Benchmark for C15b MgGdNi4

Lattice constant a
- calculated, DFT (PBEsol): 6.919 Å
- expt.: 7.037 Å (powder X-ray diffraction)